[GGA-PBE] TaVCSi in R3m, No. 160, at 5 GPa: mean atomic volume = 12.6 Å³/atom
[GGA-PBE] IrWO5 in Amm2, No. 38: mean atomic volume = 13.4 Å³/atom
[GGA-PBEsol] PtNi3Al4 in R3, No. 146: mean atomic volume = 12.7 Å³/atom
[vdW-DF-cx] silver plumbite (Ag2PbO2) in C2/c, No. 15, +3% biaxial strain in the (001) plane: mean atomic volume = 17.3 Å³/atom [measured: unstrained Ag2PbO2 (C2/c): volume 17.30 Å³/atom (diffraction)]